Calculated properties

[DFT (LDA)] portlandite CaH₂O₂: second-order elastic constant C13 = 20.90 GPa, second-order elastic constant C33 = 70.99 GPa, second-order elastic constant C44 = 14.27 GPa, Hill-averaged Poisson ratio = 0.284; vs measured: C13 8.4 GPa (single crystal, Brillouin scattering), C33 35.4 GPa (single crystal, Brillouin scattering), C44 12 GPa (single crystal, Brillouin scattering), Poisson's ratio 0.305
[DFT-r2SCAN] Ba₂FeNbO₆ (P4/mmm), +3.6% [001] uniaxial strain (remark: not the ground state): average volume per atom = 14 A^3/atom
[MACE-MPA-0 (machine-learned potential)] PdGeAs (F4̄3m): incompressibility = 83 GPa
[DFT-PBEsol] D022 NbNi₃: mass density = 9.383 g/cm^3, average nearest-neighbour interatomic distance = 2.538 angstrom, a = 3.590 angstrom, cell parameter along the c axis = 7.388 angstrom, Nb-site bond length averaged over the 12 nearest neighbours = 2.563 angstrom; vs measured: a = 3.624, c = 7.406 Å (γ'' (body-centred tetragonal))
[DFT (LDA)] Cd₅ZnO₆ (P3̄m1): mass density = 8.300 g/cm^3, average nearest-neighbour interatomic distance = 2.280 angstrom, a = 3.234 angstrom, cell parameter along the c axis = 15.98 angstrom, Cd-site bond length averaged over the 6 nearest neighbours = 2.320 angstrom
[SevenNet-l3i5 (machine-learned potential)] AuInSeTe (P3m1): polycrystalline shear modulus in the Voigt-Reuss-Hill approximation = 6.49 GPa, modulus of elasticity (Hill average) = 18.55 GPa, second-order elastic constant C11 = 60.49 GPa, second-order elastic constant C12 = 39.24 GPa, second-order elastic constant C13 = 30.36 GPa, second-order elastic constant C33 = 75.85 GPa
[DFT-PBE] FeSbO4 (F222): formation energy = -1.3 eV per atom
[MACE-MPA-0 (machine-learned potential)] Sr3Al2Sn2 (Immm): average volume per atom = 32 A^3/atom; vs measured: volume 31.21 Å³/atom (diffraction)
[PET-OMAD-S (machine-learned potential)] SnSi₂ (Fm3̄m): energy per atom referenced to the P3̄m1 structure = 542.3 meV/atom
[TPSS] Sr2Zr2P3Cl3 (Amm2) (remark: doubtful): electronic density of states near the Fermi level (within about 0.2 eV) = 0.098 states/eV per atom
[DFT-PBEsol] NaCrO₂ (C2/m), in the NaVO₂ lattice: net magnetization = 0.0 μB/atom
[MACE-MPA-0 (machine-learned potential)] Li₄MgCdO₄ (C2/m): incompressibility = 76 GPa
[PW91] TaNbO5 (I4mm): computed bandgap = 1.3 eV
[PET-MAD-S 1.6 (machine-learned potential)] InAl2BSb4 (R3m): second-order elastic constant C44 = 23.71 GPa
[DFT-PBEsol] Fe₆Co₅Ni (Cmmm), (001)-plane biaxial strain: +1%, cell clamped out of plane: computed bandgap = 0.0 eV
[DFT-r2SCAN] 2H-CuAlO₂: computed bandgap = 2.3 eV
[PBE+D3(BJ)] CuIn (P4/mmm), initial space group P4/mmm: electronic density of states near the Fermi level (within about 0.2 eV) = 0.369 states/eV per atom, mean Fermi velocity ⟨vF⟩ = 11.04 10⁵ m/s
[HSE06@PBE] CaMg2Bi2 (P-3m1): computed smallest direct gap = 1.161 eV
[DFT-PBE] ZrO2 (P42/nmc) (remark: without LO-TO splitting): highest Γ-point phonon frequency = 620 cm^-1; vs measured: highest zone-centre phonon 648 cm⁻¹ (tetragonal, powder, Raman spectroscopy)
[DFT-PBE] HfSiC₂ (P6₃mc): a = 3.309 angstrom, cell parameter along the c axis = 11.18 angstrom, mass density = 7.224 g/cm^3, average nearest-neighbour interatomic distance = 1.976 angstrom, shortest C–neighbor distance in the first coordination shell = 1.901 angstrom, first-shell C bond distance (max.) = 2.222 angstrom
[revPBE] cubic ScLaO₃, in the ScInO₃ lattice: polycrystalline shear modulus in the Voigt-Reuss-Hill approximation = 88.58 GPa, modulus of elasticity (Hill average) = 221.8 GPa, second-order elastic constant C11 = 307.5 GPa, second-order elastic constant C12 = 69.68 GPa, second-order elastic constant C44 = 72.62 GPa
[PET-OMat-S (machine-learned potential)] CoCu₃ (Pm3̄m): lowest ω_opt(Γ) (< 0 if imaginary) = 167.3 cm^-1
[r²SCANh] NaAgClI (R3m), external pressure of 2 GPa: computed bandgap = 3.1 eV
[SevenNet-0 (machine-learned potential)] PdTe₂ (Pa3̄): polycrystalline shear modulus in the Voigt-Reuss-Hill approximation = 6.62 GPa, modulus of elasticity (Hill average) = 19.24 GPa, second-order elastic constant C11 = 77.91 GPa, second-order elastic constant C12 = 65.70 GPa, second-order elastic constant C44 = 6.98 GPa, Hill-averaged Poisson ratio = 0.454
[PBE0] Al₃PAsSb (Cm), biaxially strained by +4.5% in the (001) plane: computed smallest direct gap = 2.372 eV
[LAK] rock-salt AgBr (Fm-3m), at 1.5 GPa: computed smallest direct gap = 3.410 eV; vs measured: AgBr (phase not stated) at ambient pressure: smallest direct gap 4.44 eV (4.2 K, exciton peak plus binding energy, optical absorption)
[HSE06@PBE] AlB7P8 (Pmm2), at 2 GPa: computed bandgap = 0.9 eV
[DFT-PBEsol] HfSiO4 (P-6m2), +2% biaxial strain in the (10-10) plane: average volume per atom = 23 A^3/atom; vs measured: unstrained HfSiO4 (I41/amd): volume 10.73 Å³/atom (diffraction)
[DFT-PBE] BaSr₂Hf₃O₉ (P3̄m1): mass density = 7.576 g/cm^3, average nearest-neighbour interatomic distance = 2.247 angstrom, a = 5.897 angstrom, cell parameter along the c axis = 7.219 angstrom, Hf-site bond length averaged over the 6 nearest neighbours = 2.085 angstrom
[DFT-PBE] Al₇P₃As₄ (C2), biaxially strained by -2% in the (001) plane: first-shell As bond distance (max.) = 2.462 angstrom, out-of-plane strain normal to (001) = 1.562 %
[BLYP] full-Heusler VMn₂Al (remark: doubtful): net magnetization = 0.5 μB/atom; vs measured: saturation moment per atom 0.5 μB (L2_1 Heusler)
[PW91] Lu₃Mn₃Ga₂Si (P6̄), in the ferromagnetic phase: net magnetization = 0.8 μB/atom